r2SCAN shifted to the HSE06 gap gives K₂TbTmO₄ (space group P2/m) a zero-frequency electronic refractive index of 1.80, an electronic dielectric constant of 3.25, an index of refraction at 589 nm of 1.83, a birefringence Δn at long wavelengths of 0.071, a birefringence at a wavelength of 589 nm of 0.076 and a constringence of 43.

r2SCAN+rVV10 shifted to the HSE06 gap gives Ba₃Zr₂Se₇ (space group I4/mmm) a zero-frequency electronic refractive index of 2.89, an electronic dielectric constant of 8.33, an index of refraction at 589 nm of 3.50, a birefringence Δn at long wavelengths of 0.054, a birefringence at a wavelength of 589 nm of 0.127 and a photon energy hν at the 1 per micron onset of direct absorption of 1.15 eV.

r2SCAN+rVV10 shifted to the HSE06 gap gives C₂₈H₄₀NiO₂P₂ (space group P-1) a zero-frequency electronic refractive index of 1.72, an electronic dielectric constant of 2.96, an index of refraction at 589 nm of 1.76, a birefringence Δn at long wavelengths of 0.233, a birefringence at a wavelength of 589 nm of 0.265 and a constringence of 25.

r2SCAN shifted to the HSE06 gap gives Li₃VO₄ (space group Pnma) a zero-frequency electronic refractive index of 1.83, an electronic dielectric constant of 3.36, an index of refraction at 589 nm of 1.87, a birefringence Δn at long wavelengths of 0.003, a birefringence at a wavelength of 589 nm of 0.003 and a constringence of 31.

r2SCAN+rVV10 shifted to the HSE06 gap predicts that C₁₆H₈Ag₂F₆N₂O₄ (space group C2/c) has a zero-frequency electronic refractive index of 1.85, an electronic dielectric constant of 3.43, an index of refraction at 589 nm of 1.99, a birefringence Δn at long wavelengths of 0.298, a birefringence at a wavelength of 589 nm of 0.457 and a photon energy hν at the 1 per micron onset of direct absorption of 2.40 eV.

r2SCAN+U+rVV10 shifted to the HSE06 gap gives Cs2LiMoBr6 (space group Fm-3m) a zero-frequency electronic refractive index of 1.94, an electronic dielectric constant of 3.78, an index of refraction at 589 nm of 2.01, a constringence of 19, a photon energy hν at the 1 per micron onset of direct absorption of 3.57 eV and a calculated absorption threshold measured from the band-gap energy of 0.58 eV.

r2SCAN+rVV10 shifted to the HSE06 gap gives RbZnScCl₆ (space group P-31c) a zero-frequency electronic refractive index of 1.70, an electronic dielectric constant of 2.89, an index of refraction at 589 nm of 1.73, a birefringence Δn at long wavelengths of 0.020, a birefringence at a wavelength of 589 nm of 0.024 and a constringence of 36.

r2SCAN+rVV10 shifted to the HSE06 gap gives C14H8O2 (space group P21/c) a zero-frequency electronic refractive index of 2.03, an electronic dielectric constant of 4.12, an index of refraction at 589 nm of 2.21, a birefringence Δn at long wavelengths of 0.620, a birefringence at a wavelength of 589 nm of 0.806 and a constringence of 5.2.

r2SCAN shifted to the HSE06 gap predicts that spinel CuFeCr₄S₈ has a zero-frequency electronic refractive index of 3.40, an electronic dielectric constant of 11.6, an index of refraction at 589 nm of 3.97, a photon energy hν at the 1 per micron onset of direct absorption of 1.49 eV, a calculated absorption threshold measured from the band-gap energy of 0.44 eV and a photon energy hν at the 10 per micron onset of direct absorption of 1.63 eV. When Fe0.5Cu0.5Cr2S4 (alloy, Fd-3m) is measured, the electronic permittivity is 15.5 (infrared reflectivity fit with Drude).

r2SCAN shifted to the HSE06 gap predicts that K₃Ti(O₂)₂F₃ (space group Cmcm) has a zero-frequency electronic refractive index of 1.59, an electronic dielectric constant of 2.52, an index of refraction at 589 nm of 1.61, a birefringence Δn at long wavelengths of 0.169, a birefringence at a wavelength of 589 nm of 0.188 and a constringence of 41.

r2SCAN+rVV10 shifted to the HSE06 gap gives Tl3Mn2PaSe6 (space group C2/m) a zero-frequency electronic refractive index of 3.06, an electronic dielectric constant of 9.38, an index of refraction at 589 nm of 3.85, a birefringence Δn at long wavelengths of 0.148, a birefringence at a wavelength of 589 nm of 0.034 and a photon energy hν at the 1 per micron onset of direct absorption of 1.92 eV.

r2SCAN shifted to the HSE06 gap predicts that Na4FeO4 (space group P-1) has a zero-frequency electronic refractive index of 1.81, an electronic dielectric constant of 3.27, an index of refraction at 589 nm of 1.93, a birefringence Δn at long wavelengths of 0.211, a birefringence at a wavelength of 589 nm of 0.330 and a photon energy hν at the 1 per micron onset of direct absorption of 2.49 eV.